Relaxed structures from a DFT study of W on Ge's site in GeO2 (P42/mnm)

They can include metastable forms and reference structures, such as a clean host or a free molecule. Learned potentials proposed many of the starting structures, and made any amorphous part.

A periodic cell (Ge77O156W, charge +1, atomic moments summing to 1 μB), relaxed in r2SCAN:
234
Lattice="0 13.235 2.8701 -13.235 0 2.8701 8.8233 4.4117 11.4803" pbc="T T T"
W 0 0 0
O -5.263 0.86 1.435
Ge -2.234 2.234 1.446
O -0.86 5.263 1.434
O -0.869 0.869 1.51
O -7.478 1.349 2.867
O -11.872 1.363 2.87
O -3.071 1.353 2.875
O 1.351 1.352 2.872
O -10.164 3.071 2.87
O -5.759 3.065 2.868
O -1.353 3.07 2.875
Ge -8.814 4.421 2.87
Ge -4.418 4.418 2.87
Ge -0.001 4.413 2.873
O -7.474 5.761 2.87
O -3.064 5.759 2.867
O 1.346 5.759 2.869
O -5.761 7.474 2.87
O -1.349 7.479 2.867
Ge -4.421 8.814 2.87
Ge -0.002 8.82 2.87
O -3.071 10.164 2.87
O -1.363 11.872 2.87
O -9.695 0.859 4.302
Ge -10.994 2.241 4.331
Ge -6.617 2.206 4.303
Ge -2.213 2.213 4.313
Ge 2.206 2.205 4.317
O -12.376 3.541 4.304
O -7.966 3.553 4.305
O -3.557 3.557 4.299
O 0.858 3.552 4.306
O -9.681 5.269 4.306
O -5.272 5.272 4.301
O -0.857 5.273 4.305
Ge -11.027 6.617 4.307
Ge -6.616 6.616 4.304
Ge -2.206 6.618 4.303
Ge 2.207 6.617 4.306
O -7.961 7.961 4.305
O -3.553 7.966 4.305
O 0.86 7.973 4.303
O -9.674 9.673 4.31
O -5.269 9.682 4.306
O -0.859 9.696 4.302
Ge -6.617 11.027 4.307
Ge -2.242 10.994 4.331
O -3.541 12.376 4.304
O 0.869 12.366 4.381
O -5.76 3.064 5.736
O -1.349 3.067 5.742
O 3.066 3.064 5.744
Ge -8.813 4.422 5.742
Ge -4.412 4.412 5.73
Ge 0.001 4.414 5.742
O -7.474 5.763 5.739
O -3.064 5.76 5.735
O 1.347 5.762 5.739
O -10.171 7.478 5.741
O -5.763 7.475 5.739
O -1.348 7.482 5.735
O 3.064 7.478 5.74
Ge -8.811 8.811 5.742
Ge -4.422 8.813 5.742
Ge 0 8.822 5.743
O -11.901 10.193 5.74
O -7.478 10.171 5.741
O 1.352 10.165 5.745
O -10.193 11.901 5.74
O -5.76 11.889 5.739
O -1.352 11.885 5.742
Ge -8.82 13.237 5.74
Ge -4.413 13.235 5.744
O -10.161 3.074 5.757
O -3.074 10.161 5.758
Ge 0 13.236 5.82
Ge -6.619 2.205 7.169
Ge -2.206 2.206 7.175
O -7.962 3.556 7.175
O -3.553 3.552 7.161
O 0.861 3.555 7.176
O 5.273 3.555 7.175
O -9.679 5.273 7.175
O -5.271 5.271 7.16
O -0.856 5.273 7.174
O 3.553 5.27 7.174
Ge -6.616 6.616 7.175
Ge -2.204 6.619 7.169
Ge 2.206 6.618 7.175
O -7.962 7.961 7.177
O -3.556 7.962 7.175
O 0.857 7.964 7.176
O -9.674 9.674 7.172
O -5.273 9.68 7.175
O -0.857 9.685 7.176
O 3.554 9.681 7.173
Ge -11.001 11.001 7.186
Ge -6.617 11.028 7.176
Ge -2.205 11.03 7.188
Ge 2.211 11.023 7.183
O -7.973 12.375 7.173
O -3.553 12.377 7.176
O 0.862 12.372 7.211
O -5.273 14.092 7.176
O -0.864 14.098 7.211
O -5.758 3.064 8.601
O -1.344 3.063 8.608
O 3.07 3.064 8.615
Ge -8.823 4.413 8.609
Ge -4.41 4.411 8.579
Ge 0.002 4.412 8.608
Ge 4.41 4.412 8.607
O -7.478 5.761 8.608
O -3.063 5.758 8.6
O 1.35 5.759 8.611
O 5.754 5.764 8.605
O -5.761 7.478 8.607
O -1.348 7.477 8.606
O 3.067 7.476 8.611
Ge -8.818 8.818 8.613
Ge -4.412 8.824 8.609
Ge 0.001 8.823 8.611
Ge 4.406 8.829 8.608
O -7.479 10.171 8.61
O -3.064 10.17 8.614
O 1.349 10.168 8.613
O -10.166 11.883 8.616
O -5.762 11.888 8.609
O -1.348 11.889 8.62
O 3.066 11.886 8.613
Ge -8.822 13.235 8.613
Ge -4.414 13.234 8.613
Ge -0.001 13.236 8.641
Ge 4.411 13.234 8.611
O -7.481 14.583 8.606
O -3.067 14.584 8.613
O 1.346 14.583 8.619
O -3.548 3.549 10.009
O 0.861 3.555 10.045
O -5.273 5.274 10.009
O -0.859 5.27 10.044
O 3.561 5.271 10.047
Ge -6.623 6.624 10.038
Ge -2.207 6.617 10.033
Ge 2.205 6.619 10.044
Ge 6.59 6.646 10.034
O -7.966 7.966 10.047
O -3.555 7.962 10.045
O 0.861 7.967 10.045
O 5.262 7.973 10.049
O -5.269 9.682 10.044
O -0.856 9.685 10.046
O 3.55 9.685 10.044
Ge -6.618 11.029 10.045
Ge 2.204 11.031 10.046
O -7.965 12.377 10.046
O -3.555 12.374 10.047
O 5.268 12.374 10.045
O -9.684 14.092 10.046
O -5.273 14.092 10.045
O 3.55 14.09 10.046
Ge -2.207 11.027 10.052
O 0.859 12.376 10.06
O -0.859 14.095 10.06
Ge 2.207 15.442 10.051
Ge -4.411 4.411 11.401
Ge 0.002 4.411 11.476
Ge 4.408 4.41 11.481
O 5.782 5.746 11.481
O -3.06 5.762 11.478
O 1.348 5.758 11.481
O -5.764 7.482 11.475
O -1.338 7.486 11.463
O 3.066 7.476 11.48
O 7.489 7.454 11.481
Ge -4.411 8.825 11.478
Ge 0.01 8.834 11.478
Ge 4.399 8.836 11.479
O -7.476 10.168 11.481
O -3.063 10.165 11.485
O 1.351 10.172 11.482
O 5.759 10.169 11.48
O -5.759 11.885 11.482
O -1.348 11.887 11.485
O 3.063 11.884 11.482
Ge -4.412 13.233 11.479
Ge 0 13.235 11.49
Ge 4.401 13.225 11.478
O -7.478 14.583 11.477
O -3.063 14.58 11.478
O 1.348 14.583 11.485
O 5.749 14.573 11.463
O -5.28 5.28 12.84
O -0.871 5.271 12.917
Ge 2.206 6.62 12.914
Ge -2.17 6.652 12.889
O -3.553 7.951 12.918
O 0.857 7.965 12.914
O 5.262 7.973 12.91
O -5.271 9.674 12.917
O -0.858 9.681 12.916
O 3.55 9.686 12.916
Ge -6.619 11.03 12.915
Ge -2.206 11.029 12.918
Ge 2.205 11.031 12.916
Ge 6.616 11.03 12.914
O -3.555 12.374 12.916
O 0.86 12.375 12.919
O 5.27 12.378 12.914
O -5.27 14.094 12.915
O -0.855 14.09 12.921
O 3.554 14.093 12.916
O 7.964 14.106 12.917
Ge -6.618 15.442 12.903
Ge -2.198 15.434 12.908
Ge 2.206 15.441 12.918
Ge 6.582 15.406 12.89
O 5.283 16.788 12.918
Ge -4.411 13.234 14.347
O -3.058 14.576 14.345
O -5.763 16.295 14.348
O -1.341 16.294 14.345
Ge -4.41 8.826 14.351
O -3.063 10.168 14.353
O -5.758 11.887 14.351
O -1.348 11.888 14.353
Ge 0.006 13.229 14.351
O 1.347 14.582 14.353
O 3.066 16.298 14.353
O -3.543 16.778 15.71
O -3.552 12.384 15.786
Ge -2.178 15.412 15.775
O 0.851 16.787 15.786

A periodic cell (Ge31O64W, charge +2), relaxed in HSE06:
96
Lattice="0 8.8233 -5.7402 8.8233 0 -5.7402 -8.8233 0 -5.7402" pbc="T T T"
O 0.865 7.958 -15.786
O -1.338 7.488 -14.366
O 0.854 3.543 -12.913
O -0.848 5.271 -12.919
Ge -2.201 6.624 -12.907
Ge 2.215 6.609 -12.915
O -3.555 7.976 -12.919
O 0.86 7.964 -12.903
O 5.28 7.969 -12.913
O -1.359 3.059 -11.482
Ge 0.005 4.421 -11.482
O -3.059 5.765 -11.482
O 1.36 5.758 -11.482
O -5.766 7.466 -11.482
O -1.348 7.478 -11.482
O 3.065 7.464 -11.482
Ge 4.402 8.819 -11.482
O 0.854 3.543 -10.05
Ge -2.201 6.624 -10.056
O 0.859 7.964 -10.06
O 5.28 7.97 -10.05
O -0.867 0.867 -10.047
Ge 2.242 2.244 -10.022
Ge -2.269 2.27 -10.042
O -3.573 3.573 -10.045
O 5.261 3.562 -10.046
O -5.251 5.252 -10.046
O -0.848 5.271 -10.045
O 3.561 5.263 -10.046
Ge -6.554 6.555 -10.042
Ge 2.214 6.609 -10.049
Ge 6.58 6.582 -10.022
O -3.555 7.976 -10.045
O 1.337 1.338 -8.626
O -3.062 1.359 -8.617
O 5.761 1.359 -8.607
O -5.763 3.062 -8.629
O -1.359 3.063 -8.617
O 3.06 3.062 -8.594
O 7.464 3.063 -8.607
Ge -4.412 4.412 -8.6
Ge -0.001 4.413 -8.612
Ge 4.411 4.413 -8.623
O -7.465 5.762 -8.617
O -3.061 5.763 -8.629
O 1.358 5.762 -8.607
O 5.762 5.763 -8.594
O -5.762 7.466 -8.617
O -1.338 7.487 -8.598
O 3.061 7.466 -8.607
Ge -0.001 0.001 -8.531
O 3.553 0.849 -7.179
O -5.281 0.856 -7.173
O -0.861 0.862 -7.162
Ge -6.581 2.244 -7.202
Ge -2.216 2.216 -7.174
Ge 2.2 2.201 -7.167
Ge 6.554 2.269 -7.182
O -3.562 3.562 -7.178
O 0.847 3.554 -7.178
O 5.25 3.574 -7.178
O -5.262 5.263 -7.178
O -0.855 5.282 -7.173
O 3.573 5.252 -7.178
Ge -2.243 6.582 -7.202
Ge 2.268 6.555 -7.182
O 0.865 7.958 -7.177
Ge -4.403 0.007 -5.742
Ge -0.001 0.001 -5.741
O 1.346 1.347 -5.742
O -7.467 1.357 -5.742
O -3.067 1.361 -5.742
O 5.765 1.359 -5.742
O -5.763 3.063 -5.742
O -1.361 3.068 -5.742
O 3.059 3.061 -5.742
Ge -4.412 4.413 -5.742
Ge -0.006 4.404 -5.742
Ge 4.411 4.412 -5.742
O -3.062 5.763 -5.742
O 1.358 5.766 -5.741
O -1.358 7.468 -5.742
O 3.553 0.849 -4.305
O -5.281 0.856 -4.31
O -0.861 0.862 -4.321
Ge -2.216 2.216 -4.309
Ge 2.2 2.201 -4.316
O 0.847 3.555 -4.305
O -0.855 5.282 -4.31
Ge -0.001 0.002 -2.951
Ge -4.412 0.001 -2.872
Ge 4.411 0.001 -2.872
O 1.337 1.338 -2.858
Ge -0.001 4.413 -2.872
O -0.866 0.867 -1.438
W 0 0.001 -0.001

A periodic cell (Ge31O64W, charge +1, net moment 1 μB), relaxed in HSE06:
96
Lattice="0 8.8233 -5.7402 8.8233 0 -5.7402 -8.8233 0 -5.7402" pbc="T T T"
O 0.864 7.959 -15.711
O -1.357 7.468 -14.346
O 0.855 3.543 -12.915
O -0.853 5.261 -12.915
Ge -2.205 6.62 -12.908
Ge 2.214 6.61 -12.912
O -3.565 7.972 -12.915
O 0.859 7.965 -12.894
O 5.281 7.969 -12.915
O -1.341 3.04 -11.482
Ge 0.003 4.412 -11.482
O -3.062 5.763 -11.482
O 1.359 5.754 -11.482
O -5.785 7.484 -11.482
O -1.353 7.472 -11.482
O 3.07 7.465 -11.482
Ge 4.412 8.821 -11.482
Ge -2.206 6.62 -10.055
Ge 2.214 6.61 -10.052
O 0.859 7.965 -10.07
O -0.866 0.866 -9.971
Ge -2.233 2.234 -10.036
Ge 2.237 2.239 -10.02
O 0.855 3.543 -10.048
O -3.562 3.563 -10.05
O 5.261 3.563 -10.047
O -5.262 5.263 -10.05
O -0.853 5.261 -10.049
O 3.561 5.263 -10.047
Ge -6.591 6.592 -10.036
Ge 6.585 6.586 -10.02
O -3.565 7.972 -10.049
O 5.281 7.969 -10.048
O -3.071 1.361 -8.605
O 1.356 1.357 -8.606
O 5.752 1.361 -8.619
O -5.756 3.07 -8.628
O -1.361 3.072 -8.605
O 3.068 3.07 -8.596
O 7.462 3.072 -8.619
Ge -4.412 4.413 -8.61
Ge 0 4.413 -8.612
Ge 4.411 4.413 -8.614
O -7.463 5.753 -8.605
O -3.069 5.756 -8.628
O 1.36 5.753 -8.619
O 5.754 5.756 -8.595
O -5.753 7.464 -8.605
O -1.357 7.468 -8.617
O 3.07 7.464 -8.619
Ge -0.001 0.001 -8.54
O 0.864 7.959 -7.252
O -5.282 0.857 -7.175
O -0.86 0.861 -7.154
O 3.563 0.853 -7.175
Ge -6.586 2.239 -7.203
Ge -2.215 2.215 -7.172
Ge 2.204 2.206 -7.168
Ge 6.59 2.234 -7.187
O -3.562 3.562 -7.176
O 0.852 3.565 -7.174
O 5.261 3.563 -7.173
O -5.262 5.263 -7.176
O -0.856 5.283 -7.175
O 3.561 5.263 -7.174
Ge -2.239 6.586 -7.203
Ge 2.232 6.591 -7.187
Ge -4.413 0.004 -5.742
Ge -0.001 0.001 -5.742
O 5.784 1.341 -5.742
O -7.462 1.363 -5.742
O -3.071 1.361 -5.742
O 1.352 1.353 -5.742
O -5.762 3.063 -5.742
O -1.36 3.071 -5.742
O 3.061 3.063 -5.742
Ge -4.412 4.413 -5.742
Ge -0.004 4.414 -5.742
Ge 4.411 4.413 -5.742
O -3.063 5.762 -5.742
O 1.34 5.785 -5.742
O -1.362 7.463 -5.742
O -5.282 0.857 -4.308
O -0.86 0.861 -4.33
O 3.563 0.853 -4.309
Ge -2.215 2.215 -4.311
Ge 2.204 2.206 -4.315
O 0.852 3.565 -4.309
O -0.856 5.282 -4.308
Ge -4.412 0.001 -2.872
Ge -0.001 0.001 -2.943
Ge 4.411 0.001 -2.872
O 1.356 1.357 -2.877
Ge -0.001 4.413 -2.871
O -0.865 0.866 -1.512
W 0 0.001 -0.002

A periodic cell (Ge31O64W), relaxed in HSE06 with forces of up to 0.11 eV/Å left:
96
Lattice="0 8.8233 -5.7402 8.8233 0 -5.7402 -8.8233 0 -5.7402" pbc="T T T"
O 0.87 7.954 -15.672
O -1.369 7.456 -14.337
O 0.853 3.543 -12.916
O -0.856 5.257 -12.913
Ge -2.209 6.616 -12.91
Ge 2.213 6.611 -12.911
O -3.568 7.969 -12.913
O 0.859 7.965 -12.885
O 5.28 7.971 -12.916
O -1.341 3.041 -11.482
Ge -0.002 4.404 -11.482
O -3.064 5.761 -11.482
O 1.359 5.75 -11.482
O -5.784 7.484 -11.482
O -1.358 7.468 -11.482
O 3.073 7.465 -11.482
O -3.557 3.557 -10.051
O -5.268 5.269 -10.051
O -0.856 5.257 -10.051
Ge -2.209 6.616 -10.054
Ge 2.213 6.611 -10.053
O -3.568 7.969 -10.051
O 0.859 7.965 -10.079
Ge -2.206 2.207 -10.032
Ge 2.231 2.233 -10.026
O 0.853 3.543 -10.047
O 5.261 3.563 -10.048
O 3.561 5.263 -10.048
Ge -6.618 6.619 -10.032
Ge 6.591 6.593 -10.026
O 5.28 7.971 -10.047
O -0.871 0.872 -9.932
O -3.082 1.364 -8.594
O 1.368 1.369 -8.597
O 5.742 1.364 -8.629
O -5.752 3.073 -8.624
O -1.364 3.082 -8.594
O 3.071 3.073 -8.6
O 7.459 3.082 -8.629
Ge -4.412 4.413 -8.615
Ge -0.001 4.413 -8.612
Ge 4.411 4.413 -8.608
O -7.46 5.743 -8.594
O 1.363 5.743 -8.63
O -3.072 5.753 -8.623
O 5.751 5.753 -8.6
O -5.743 7.461 -8.594
O -1.369 7.456 -8.626
O 3.08 7.461 -8.63
Ge -0.001 0.001 -8.55
O 0.869 7.954 -7.291
O -5.281 0.855 -7.177
O 3.567 0.857 -7.173
Ge -6.592 2.233 -7.198
Ge -2.214 2.214 -7.17
Ge 2.208 2.21 -7.17
Ge 6.617 2.207 -7.191
O -3.563 3.562 -7.175
O 0.855 3.568 -7.173
O 5.267 3.557 -7.173
O -5.262 5.263 -7.176
O -0.854 5.282 -7.176
O 3.555 5.269 -7.173
Ge -2.232 6.592 -7.197
Ge 2.205 6.619 -7.191
O -0.86 0.861 -7.145
Ge -4.421 -0.001 -5.742
Ge -0.001 0.001 -5.742
Ge 4.42 0.003 -5.742
W 8.823 0.001 -5.74
O 5.783 1.341 -5.742
O -7.449 1.376 -5.742
O -3.074 1.36 -5.742
O 1.357 1.358 -5.742
O -5.756 3.069 -5.742
O -1.36 3.075 -5.742
O 3.062 3.064 -5.742
Ge -4.412 4.413 -5.742
Ge 0.001 4.422 -5.742
Ge 4.411 4.413 -5.742
O -3.068 5.757 -5.742
O 1.34 5.785 -5.741
O -1.375 7.45 -5.742
O -5.281 0.855 -4.307
O -0.86 0.861 -4.339
O 3.567 0.857 -4.311
Ge -2.214 2.215 -4.313
Ge 2.208 2.209 -4.313
O 0.855 3.568 -4.311
O -0.854 5.282 -4.307
Ge -4.412 0.001 -2.872
Ge -0.001 0.001 -2.935
Ge 4.411 0.001 -2.872
O 1.368 1.369 -2.886
Ge -0.001 4.413 -2.872
O -0.87 0.871 -1.551

A periodic cell (Ge31O64W, charge +2), relaxed in DD-RSH-CAM:
96
Lattice="0 8.8233 -5.7402 8.8233 0 -5.7402 -8.8233 0 -5.7402" pbc="T T T"
O 0.861 7.963 -15.788
O -1.34 7.485 -14.363
O 0.853 3.548 -12.914
O -0.845 5.267 -12.918
Ge -2.201 6.623 -12.907
Ge 2.215 6.609 -12.915
O -3.558 7.98 -12.918
O 0.856 7.968 -12.903
O 5.276 7.971 -12.914
O -1.365 3.058 -11.482
Ge 0.006 4.421 -11.482
O -3.057 5.768 -11.482
O 1.363 5.762 -11.482
O -5.767 7.46 -11.482
O -1.351 7.474 -11.482
O 3.062 7.461 -11.482
Ge 4.402 8.818 -11.482
Ge -2.201 6.623 -10.057
O 0.856 7.968 -10.06
O -0.862 0.863 -10.048
Ge 2.241 2.242 -10.02
Ge -2.273 2.273 -10.042
O 0.852 3.547 -10.05
O -3.577 3.577 -10.045
O 5.258 3.566 -10.046
O -5.247 5.248 -10.045
O -0.844 5.267 -10.045
O 3.564 5.26 -10.046
Ge -6.551 6.551 -10.042
Ge 2.215 6.609 -10.049
Ge 6.582 6.583 -10.02
O -3.558 7.98 -10.045
O 5.276 7.971 -10.05
O 1.339 1.341 -8.623
O -3.06 1.364 -8.617
O 5.764 1.364 -8.606
O -5.766 3.059 -8.629
O -1.364 3.061 -8.617
O 3.057 3.059 -8.595
O 7.459 3.06 -8.606
Ge -4.412 4.412 -8.599
Ge -0.001 4.413 -8.612
Ge 4.411 4.413 -8.624
O -7.461 5.765 -8.617
O -3.058 5.766 -8.629
O 1.363 5.765 -8.606
O 5.766 5.767 -8.595
O -5.765 7.461 -8.617
O -1.341 7.484 -8.601
O 3.059 7.461 -8.606
Ge -0.001 0.002 -8.529
O 3.557 0.845 -7.178
O -5.277 0.854 -7.174
O -0.857 0.858 -7.163
Ge -6.583 2.242 -7.204
Ge -2.216 2.217 -7.174
Ge 2.2 2.202 -7.166
Ge 6.551 2.273 -7.181
O -3.566 3.566 -7.177
O 0.843 3.558 -7.178
O 5.247 3.577 -7.178
O 3.576 5.248 -7.178
O -5.259 5.26 -7.177
O -0.853 5.278 -7.174
Ge -2.242 6.583 -7.204
Ge 2.272 6.552 -7.181
O 0.861 7.963 -7.176
Ge -4.403 0.008 -5.742
Ge -0.001 0.001 -5.741
O -7.467 1.357 -5.742
O -3.063 1.364 -5.742
O 1.35 1.351 -5.742
O 5.765 1.365 -5.742
O -5.768 3.057 -5.742
O -1.364 3.064 -5.742
O 3.056 3.058 -5.742
Ge -4.412 4.413 -5.742
Ge -0.007 4.404 -5.742
Ge 4.411 4.412 -5.742
O -3.056 5.769 -5.742
O 1.364 5.766 -5.741
O -1.357 7.468 -5.742
O 3.557 0.845 -4.305
O -5.277 0.854 -4.31
O -0.857 0.858 -4.321
Ge -2.216 2.217 -4.309
Ge 2.2 2.202 -4.317
O 0.843 3.558 -4.305
O -0.854 5.278 -4.31
Ge -0.001 0.002 -2.953
Ge -4.412 0.001 -2.872
Ge 4.411 0.001 -2.871
O 1.34 1.341 -2.861
Ge -0.001 4.413 -2.872
O -0.862 0.863 -1.437
W 0 0.001 -0.001

A periodic cell (Ge31O64W, charge +1, net moment 1 μB), relaxed in DD-RSH-CAM:
96
Lattice="0 8.8233 -5.7402 8.8233 0 -5.7402 -8.8233 0 -5.7402" pbc="T T T"
O 0.861 7.963 -15.708
O -1.361 7.464 -14.344
O 0.854 3.547 -12.916
O -0.849 5.256 -12.914
Ge -2.206 6.619 -12.908
Ge 2.214 6.61 -12.912
O -3.568 7.976 -12.914
O 0.855 7.969 -12.894
O 5.277 7.97 -12.916
O -1.346 3.038 -11.482
Ge 0.004 4.412 -11.482
O -3.059 5.766 -11.482
O 1.362 5.758 -11.482
O -5.787 7.479 -11.482
O -1.357 7.468 -11.482
O 3.065 7.462 -11.482
Ge 4.412 8.82 -11.482
Ge -2.206 6.619 -10.056
Ge 2.214 6.61 -10.052
O 0.855 7.969 -10.069
O -0.862 0.863 -9.968
Ge -2.234 2.235 -10.035
Ge 2.237 2.238 -10.019
O 0.853 3.547 -10.048
O -3.565 3.566 -10.049
O 5.258 3.566 -10.047
O -5.259 5.26 -10.05
O -0.849 5.257 -10.049
O 3.564 5.26 -10.048
Ge -6.59 6.591 -10.035
Ge 6.585 6.587 -10.019
O -3.568 7.976 -10.049
O 5.277 7.97 -10.048
O -3.068 1.365 -8.605
O 1.36 1.361 -8.604
O 5.755 1.365 -8.618
O -5.758 3.067 -8.628
O -1.365 3.069 -8.605
O 3.065 3.067 -8.596
O 7.459 3.068 -8.618
Ge -4.412 4.413 -8.609
Ge 0 4.413 -8.612
Ge 4.411 4.413 -8.614
O -7.46 5.757 -8.605
O -3.066 5.759 -8.627
O 1.364 5.757 -8.618
O 5.757 5.759 -8.596
O -5.756 7.46 -8.605
O -1.361 7.464 -8.62
O 3.067 7.46 -8.618
Ge -0.001 0.001 -8.54
O 0.861 7.963 -7.255
O 3.567 0.85 -7.174
O -5.278 0.855 -7.176
O -0.856 0.857 -7.154
Ge -6.587 2.238 -7.205
Ge -2.215 2.215 -7.172
Ge 2.205 2.206 -7.168
Ge 6.589 2.235 -7.188
O -3.566 3.566 -7.176
O 0.848 3.569 -7.174
O 5.258 3.566 -7.174
O -5.259 5.26 -7.176
O -0.854 5.278 -7.176
O 3.564 5.26 -7.174
Ge -2.238 6.587 -7.205
Ge 2.233 6.591 -7.188
Ge -4.413 0.005 -5.742
Ge -0.001 0.001 -5.742
O 5.786 1.346 -5.742
O -7.462 1.363 -5.742
O -3.067 1.363 -5.742
O 1.356 1.357 -5.742
O -5.767 3.058 -5.742
O -1.363 3.067 -5.742
O 3.058 3.06 -5.742
Ge -4.412 4.413 -5.742
Ge -0.005 4.414 -5.742
Ge 4.411 4.413 -5.742
O -3.058 5.767 -5.742
O 1.345 5.788 -5.742
O -1.362 7.463 -5.742
O 3.567 0.85 -4.309
O -5.278 0.855 -4.308
O -0.856 0.857 -4.329
Ge -2.215 2.215 -4.311
Ge 2.205 2.206 -4.316
O 0.848 3.569 -4.309
O -0.855 5.278 -4.308
Ge -4.412 0.001 -2.872
Ge -0.001 0.001 -2.943
Ge 4.411 0.001 -2.872
O 1.36 1.361 -2.88
Ge -0.001 4.413 -2.872
O -0.862 0.863 -1.515
W 0 0.001 -0.002

A periodic cell (Ge31O64W), relaxed in DD-RSH-CAM with forces of up to 0.13 eV/Å left:
96
Lattice="0 8.8233 -5.7402 8.8233 0 -5.7402 -8.8233 0 -5.7402" pbc="T T T"
O 0.869 7.954 -15.661
O -1.374 7.452 -14.335
O 0.852 3.548 -12.917
O -0.852 5.253 -12.913
Ge -2.21 6.615 -12.91
Ge 2.213 6.611 -12.911
O -3.573 7.972 -12.913
O 0.854 7.97 -12.886
O 5.275 7.972 -12.917
O -1.343 3.036 -11.482
Ge -0.002 4.404 -11.482
O -3.061 5.764 -11.482
O 1.361 5.755 -11.482
O -5.789 7.482 -11.482
O -1.362 7.463 -11.482
O 3.068 7.463 -11.482
O -3.559 3.559 -10.05
O -5.265 5.266 -10.051
O -0.852 5.253 -10.051
Ge -2.21 6.615 -10.054
Ge 2.213 6.611 -10.053
O -3.572 7.972 -10.051
O 0.854 7.969 -10.078
Ge -2.205 2.205 -10.031
Ge 2.231 2.233 -10.025
O 0.851 3.548 -10.047
O 5.258 3.566 -10.048
O 3.564 5.26 -10.048
Ge -6.62 6.62 -10.031
Ge 6.591 6.593 -10.025
O 5.275 7.972 -10.047
O -0.871 0.871 -9.92
O -3.078 1.367 -8.594
O 1.372 1.374 -8.595
O 5.746 1.367 -8.629
O -5.755 3.071 -8.623
O -1.367 3.079 -8.594
O 3.069 3.071 -8.6
O 7.456 3.078 -8.629
Ge -4.412 4.413 -8.615
Ge 0 4.413 -8.612
Ge 4.411 4.413 -8.608
O -7.457 5.747 -8.594
O 1.366 5.747 -8.629
O -3.07 5.755 -8.623
O 5.753 5.755 -8.6
O -5.747 7.458 -8.594
O -1.373 7.452 -8.628
O 3.076 7.458 -8.629
Ge -0.001 0.001 -8.55
O 0.869 7.955 -7.303
O -5.277 0.853 -7.177
O 3.571 0.853 -7.173
Ge -6.592 2.233 -7.199
Ge -2.214 2.215 -7.17
Ge 2.209 2.21 -7.17
Ge 6.619 2.205 -7.192
O -3.566 3.566 -7.175
O 0.851 3.573 -7.172
O 5.264 3.559 -7.173
O -5.259 5.26 -7.175
O -0.852 5.277 -7.177
O 3.558 5.266 -7.173
Ge -2.233 6.592 -7.199
Ge 2.203 6.62 -7.192
O -0.855 0.856 -7.146
Ge -4.421 0 -5.742
Ge -0.001 0.001 -5.742
Ge 4.42 0.002 -5.742
W 8.823 0.001 -5.739
O 5.788 1.344 -5.742
O -7.447 1.378 -5.742
O -3.069 1.363 -5.742
O 1.361 1.362 -5.742
O -5.76 3.065 -5.741
O -1.363 3.07 -5.742
O 3.06 3.062 -5.742
Ge -4.412 4.413 -5.742
Ge 0.001 4.422 -5.742
Ge 4.411 4.413 -5.742
O -3.064 5.76 -5.742
O 1.342 5.789 -5.741
O -1.378 7.448 -5.742
O -5.277 0.853 -4.307
O -0.855 0.856 -4.338
O 3.571 0.853 -4.311
Ge -2.214 2.215 -4.313
Ge 2.209 2.21 -4.314
O 0.851 3.573 -4.311
O -0.853 5.277 -4.307
Ge -4.412 0.001 -2.872
Ge -0.001 0.001 -2.935
Ge 4.411 0.001 -2.872
O 1.372 1.374 -2.888
Ge -0.001 4.413 -2.872
O -0.87 0.87 -1.563
